In the lab, BiFeO3 (R3c) shows a size of the birefringence of 0.34 (at 550 nm, optically negative, 297 K, retardation measured on an oblique cut). In the lab, BiFeO3 (R3c) shows a refractive index of 2.6 (film, at 635 nm, approximate, on quartz, grown at 700 °C, transmission). When rhombohedral BiFeO3 [R3c] is calculated with HSE06, on the structure from r²SCAN+U, of the electrons alone, at long wavelengths, the refractive index is 2.518 and the birefringence is 0.126.
We ran r²SCAN, of the electrons alone, at long wavelengths on the bismuth scandium oxide BiScO3 [R3c] and found that its refractive index is 2.332 and its birefringence is 0.069.
When Ge7 N10 Ra1 [Pc] is calculated with r²SCAN, of the electrons alone, at long wavelengths, the refractive index is 2.180 and the birefringence is 0.039.
We ran r²SCAN, of the electrons alone, at long wavelengths on Ca2Hf3O8 [C2/m] and found that its refractive index is 1.897 and its birefringence is 0.186.
When Al4 Ge1 O8 [C2/m] is calculated with HSE06, of the electrons alone, at long wavelengths, the refractive index is 1.724 and the birefringence is 0.061.
We ran PBEsol+U, on the structure from r²SCAN+U, of the electrons alone, at long wavelengths on the bismuth copper oxide BiCu7O12 [Im-3] and found that its refractive index is 6.524 and its birefringence is 0.000.
We ran HSE06, of the electrons alone, at long wavelengths on the magnesium molybdenum oxide Mg4Mo2O9 [P-3c1] and found that its refractive index is 2.125 and its birefringence is 0.291.
When Al1 C1 O1 Sc1 [P6_3mc] is calculated with r²SCAN, of the electrons alone, at long wavelengths, the refractive index is 2.650 and the birefringence is 0.400.
We ran HSE06, on the structure from r²SCAN+U, of the electrons alone, at long wavelengths on B2 Ni1 O6 Pb1 [R-3] and found that its refractive index is 2.020 and its birefringence is 0.160.
We ran HSE06, on the structure from r²SCAN, of the electrons alone, at long wavelengths on inverse trirutile Cr2WO6 [P4_2/mnm] and found that its refractive index is 2.378 and its birefringence is 0.135.
When the magnesium cadmium tungsten oxide Mg2CdWO6 [R3] is calculated with r²SCAN, of the electrons alone, at long wavelengths, the refractive index is 2.065 and the birefringence is 0.037.
We ran HSE06, of the electrons alone, at long wavelengths on the bismuth titanium niobium oxide BiTiNbO6 [Pna2_1] and found that its refractive index is 2.408 and its birefringence is 0.040.